Calculated properties

BeCd$_{2}$S$_{3}$ in P3m1 | PBE0@PBE | calculated E$_{g}$^dir: 3.301 eV
AlB$_{2}$P$_{3}$ in P3m1 | HSE06@PBE | calculated E$_{g}$^dir: 2.308 eV
Al2AsSb in R3m, +4.5% shear strain between [1-100] and [0001] | r²SCAN | calculated E$_{g}$^dir: 0.762 eV
3C-CSi in F-43m, at 10 GPa | LAK | calculated E$_{g}$^dir: 5.566 eV; vs measured: CSi (3C, F-43m) at ambient pressure: smallest direct gap = 6.0 eV (298 K)
BaCaW2O8 in #82, (001)-plane biaxial strain: -1% | LDA | calculated E$_{g}$^dir: 4.074 eV
cubic O$_{3}$SrTi, uniaxial [111] strain of +1.2% | GW (G0W0 from PBEsol) | calculated E$_{g}$^dir: 3.664 eV; vs measured: unstrained O3SrTi (perovskite, Pm-3m): smallest direct gap = 3.75 eV (ellipsometry)
Rb2O6IBr in #160, (10-10)-plane biaxial strain: +1.5% | HSE06@PBE | calculated E$_{g}$^dir: 4.689 eV
In$_{3}$Ru in P4$_{2}$/mnm, uniaxial [001] strain of +3% | LDA (VWN) | calculated E$_{g}$^dir: 0.575 eV
Ga$_{2}$InP$_{3}$ in P3m1, uniaxial [0001] strain of -3% | revPBE+D3(BJ)+SOC | calculated E$_{g}$^dir: 1.038 eV
Ag$_{4}$OS in P-43m | GW (G0W0 from LDA) | calculated E$_{g}$^dir: 1.785 eV
Al$_{4}$GaInN$_{6}$ in P3m1 | r2SCAN+rVV10 | calculated E$_{g}$^dir: 1.827 eV
Ca2LaNbO6 in Fm-3m | HSE06@PBE | calculated E$_{g}$^dir: 4.611 eV
zinc-blende ZnSe in F-43m, +2% biaxial strain in the (001) plane | GW (G0W0 from PBE) | calculated E$_{g}$^dir: 2.174 eV; vs measured: ZnSe (F-43m): band gap = 2.7 eV (p-type)
O$_{9}$Pb$_{3}$Ti$_{2}$Zr in Pmm2 | LDA | calculated E$_{g}$^dir: 2.267 eV
Al$_{2}$InN$_{3}$ in Immm | HSE06 | calculated E$_{g}$^dir: 3.875 eV
Ga4Al2P5As in Cm, +2% biaxial strain in the (001) plane | RPBE | calculated E$_{g}$^dir: 1.075 eV
BrCs$_{2}$F in P4/mmm | HSE06@PBE | calculated E$_{g}$^dir: 5.843 eV
WTe2 in R3m | SCAN | calculated E$_{g}$^dir: 1.187 eV
CdMg$_{3}$S$_{3}$Se$_{3}$Zn$_{2}$ in P31m, uniaxial [0001] strain of +2.4% | PBEsol+U | calculated E$_{g}$^dir: 1.806 eV
α-quartz O$_{2}$Si | HSE06 | calculated E$_{g}$^dir: 7.840 eV; vs measured: O2Si (P42/mnm): optical gap = 8.75 eV (single crystal, 290 K, optical absorption threshold)
RuSe$_{2}$ in Pnnm | B3LYP | calculated E$_{g}$^dir: 2.317 eV
BrKO$_{3}$ in R3m, -3% biaxial strain in (0001), no Poisson relaxation | HSE06@PBE | calculated E$_{g}$^dir: 5.046 eV
InGa2Al3N6 in Cm | HSE06@PBE | calculated E$_{g}$^dir: 3.133 eV
CsCNS in Pnma, +1.2% shear strain between [010] and [001] | HSE06@PBE | calculated E$_{g}$^dir: 5.398 eV